First-principles data

formula & space group & case & method & average volume per atom [Å³/atom] & experiment \\
\hline
MoTaSnSe$_{6}$ & No. 156 & - & SCAN+rVV10 & 23.0 & - \\
Pt4BP & P4/mmm & - & SevenNet-l3i5 (machine-learned potential) & 14.4 & - \\
Na2LaBiS4 & P2/m & - & PET-OMat-S (machine-learned potential) & 25.1 & - \\
MgZnHgO$_{3}$ & No. 10 & ε_[001] = -1%, uniaxial & PET-OMAD-S+D3(BJ) (machine-learned potential) & 11.4 & - \\
In$_{5}$P$_{2}$As$_{2}$Sb & No. 160 & - & HISS & 27.9 & - \\
Hf$_{2}$InN & No. 194 & (11-20) biaxial strain, ε = +1% & MS-B86bl & 16.9 & - \\
double perovskite MgLa$_{2}$GeO$_{6}$ & - & ε_[11-20] = +2%, uniaxial & PBEsol+D3(BJ) & 11.5 & - \\
Cs5H4F & R-3m & - & DFT (r2SCAN) & 31.1 & - \\
magnesium nitride (Mg$_{3}$N$_{2}$) & No. 194 & - & DFT-LDA & 12.2 & - \\
MgCN2 & P63/mmc & - & DFT (PBEsol) & 10.9 & - \\
YScGaN$_{3}$ & No. 156 & ε_[1-100] = +1%, uniaxial & DFT (PBEsol) & 11.6 & - \\
CsRb$_{4}$I$_{2}$Cl$_{3}$ & No. 71 & - & DFT (PBEsol) & 41.7 & - \\
LaLuV2O8 & I-4m2 & - & DFT (PBEsol) & 13.8 & - \\
Ti$_{2}$PtS$_{3}$Se$_{3}$ & No. 156 & - & optB88-vdW & 21.5 & - \\
GeAsSe & No. 52 & (001) biaxial strain, ε = -3% & rVV10 & 25.9 & unstrained GeAsSe (Pnna): volume = 24.94 Å³/atom (diffraction) \\
B$_{2}$AsP & No. 115 & m/n superlattice, m = 2, n = 2 & GFN1-xTB (tight binding) & 12.5 & - \\
Ba2SSe & R3m & - & WC & 33.6 & - \\
TiAg & No. 123 & - & DFT-LDA & 15.8 & volume = 17.17 Å³/atom (diffraction) \\
cobalt distannide (CoSn$_{2}$) & No. 140 & ε_[110] = +3%, uniaxial & CHGNet 0.3.0 (machine-learned potential) & 18.9 & unstrained CoSn2 (I4/mcm): volume = 18.42 Å³/atom (diffraction) \\
CsLiMgTe$_{2}$ & No. 119 & - & DFT (r2SCAN) & 34.1 & - \\
Ba$_{3}$Mg$_{3}$SbAs$_{2}$H$_{3}$ & No. 146 & - & WC & 22.9 & - \\
tritin tetroxide (Sn$_{3}$O$_{4}$) & No. 14 & (100) biaxial strain, ε = +3.6% & DFT-LDA & 16.3 & - \\
MgCaO2 & R3m & at 4 GPa & DFT (PBEsol) & 14.1 & - \\
In$_{2}$Ga$_{3}$P$_{2}$Bi$_{3}$ & No. 160 & - & DFT (r2SCAN) & 29.4 & - \\
ordered MgS$_{0.5}$Te$_{0.5}$ & No. 156 & ε_[0001] = -2%, uniaxial & DFT-LDA & 26.5 & - \\
Rb$_{2}$KIrF$_{6}$ & No. 225 & - & ωB97X & 18.2 & - \\
vanadium digermanide (VGe$_{2}$) & No. 139 & - & rSCAN & 14.4 & - \\
Hf$_{2}$GaN & No. 160 & at 5 GPa & DFT (PBEsol) & 14.7 & - \\
Na$_{2}$ThP$_{2}$ & No. 164 & ε_[0001] = +4.5%, uniaxial & LDA+SOC & 23.9 & - \\
ordered GaP$_{0.6}$As$_{0.4}$ & No. 8 & at 2 GPa & GFN1-xTB (tight binding) & 22.3 & - \\
Pt2B & P63/mmc & - & DFT-LDA & 12.4 & - \\
SrIr$_{2}$As$_{2}$ & No. 139 & - & PET-OMAD-S (machine-learned potential) & 19.7 & - \\